* Sn2PtS3Se3 in Cm, sheet, 2 layers: DFT (r2SCAN) (remark: doubtful) valence band maximum below the vacuum level 5.89 eV
* Ge₂SSe in Pmc2₁, two-dimensional structure, 1-layer-thick film: HSE06@PBE valence band maximum below the vacuum level 4.87 eV [experiment: Ge2SSe (alloy, Pnma): ionisation energy 5.6 eV (XPS)]
* disilicon dinitride oxide (010) surface in Cmc2₁, 8.3 Å thin film: PW91 valence band maximum below the vacuum level 6.57 eV
* WS2 in P63/mmc, sheet, 2 layers: PBE0@PBE valence band maximum below the vacuum level 5.86 eV [experiment: WS2 (R3m): ionisation energy 5.74 eV (film, 1 layer)]
* TiSnSe4 in Imma, (110) surface, 10.4 Å film: DFT (r2SCAN) valence band maximum below the vacuum level 5.98 eV
* MgZnO2 in P4/mmm, (110) surface, 8.6 Å film: hybrid DFT (HSE06) valence band maximum below the vacuum level 5.64 eV
* cubic rubidium selenide (110) surface, 5.7 Å thin film: DFT (r2SCAN) valence band maximum below the vacuum level 3.24 eV
* TiSiC2 in P63mc, (11-20) surface, 4.8 Å film: DFT-PBE valence band maximum below the vacuum level 3.98 eV
* zirconium germanate (001) surface in I4₁/a, 10.5 Å thin film: HSE06@PBE valence band maximum below the vacuum level 8.84 eV
* rutile TiO2 in P42/mnm, (110) surface, 9.9 Å film: RPBE valence band maximum below the vacuum level 7.03 eV [experiment: ionisation energy 8.2 eV ((110) face)]
* magnesium metavanadate (010) surface in C2/m, 6.9 Å thin film: DFT-PBE valence band maximum below the vacuum level 7.53 eV
* Ga₃SeS₂ in C2/m, two-dimensional structure, 2-layer-thick film: r²SCAN+rVV10 valence band maximum below the vacuum level 5.96 eV
* BiSbSeTe₂ in R3m, two-dimensional structure, 3-layer-thick film: hybrid DFT (HSE06) (remark: doubtful) valence band maximum below the vacuum level 5.77 eV
* SnGeS₂ in P2₁/m, two-dimensional structure, 2-layer-thick film: DFT (r2SCAN) valence band maximum below the vacuum level 4.86 eV
* La2CdSnO6 in P21/c, (001) surface, 9.0 Å film: PBE0@PBE valence band maximum below the vacuum level 6.97 eV
* In₂PAs (11-20) surface in P3m1, 10.7 Å thin film: DFT-PBE valence band maximum below the vacuum level 5.13 eV
* Bi₃SbTe₆ in Cm, two-dimensional structure, 1-layer-thick film: r²SCAN+D4 valence band maximum below the vacuum level 5.38 eV
* tetragonal SrTiO3 in I4/mcm, (100) surface, 5.6 Å film: DFT-PBE valence band maximum below the vacuum level 5.45 eV [experiment: SrTiO3 (cubic perovskite, Pm-3m): ionisation energy 7.5 eV ((001) face, photoelectron spectroscopy)]
* BiSbTe₃, neutral Bi on the Sb site (Bi_Sb) in a sheet, 20-atom supercell: DFT-PBEsol valence band maximum below the vacuum level 5.19 eV
* magnesium phosphide (10-11) surface in P-3m1, 12.5 Å thin film: DFT-PBE valence band maximum below the vacuum level 5.53 eV
* wurtzite AlN in P63mc, (11-20) surface, 9.3 Å film: DFT-PBEsol valence band maximum below the vacuum level 5.90 eV [experiment: AlN (P63mc): ionisation energy 9.5 eV (air-exposed epitaxial film, unchanged after sputter and anneal, synchrotron ARUPS)]
* AlH3 in R-3c, (11-20) surface, 4.5 Å film: DFT-PBE valence band maximum below the vacuum level 6.41 eV
* ZrSiC₂ (11-20) surface in R3m, 4.9 Å thin film: DFT (r2SCAN) valence band maximum below the vacuum level 3.62 eV
* In2Te5 in Cmc21, sheet, 2 layers: PBE+D3(BJ) valence band maximum below the vacuum level 4.94 eV